Simulation summary

Within DFT (PBEsol), AuNiO2 [P6_3/mmc] (uniaxially strained by -3% along [1-100]) is found to have a V/N of 11.0 Å³/atom.
Within DFT (PBEsol), Ga5AlN6 [R3] (-0.5% uniaxial strain along [0001]) is found to have a V/N of 11.2 Å³/atom.
Within DFT (PBEsol), OsSe2 [Pnnm] is found to have a V/N of 18.3 Å³/atom. In the lab, OsSe2 (Pa-3) shows a volume of 17.52 Å³/atom (diffraction).
Within DFT (PBEsol), BaB3C5 [Amm2] is found to have a V/N of 13.8 Å³/atom.
KLaIrO4 [I4mm] was studied in DFT (PBE), where its V/N equals 14.1 Å³/atom.
Within DFT (PBE), CoRh [P3m1] is found to have a V/N of 12.8 Å³/atom.
Within SevenNet-l3i5+D3(BJ) (machine-learned potential), ordered Ba0.5Sr0.5HfO3 [Pmm2] (under biaxial strain of +1% in the (100) plane) (remark: doubtful) is found to have a V/N of 14.5 Å³/atom.
BaAlGeH [P3m1] (uniaxially strained by -1.5% along [0001]) was studied in r2SCAN meta-GGA, where its V/N equals 21.4 Å³/atom. Experimentally, unstrained BaAlGeH (P3m1) has a volume of 21.32 Å³/atom (300 K, diffraction).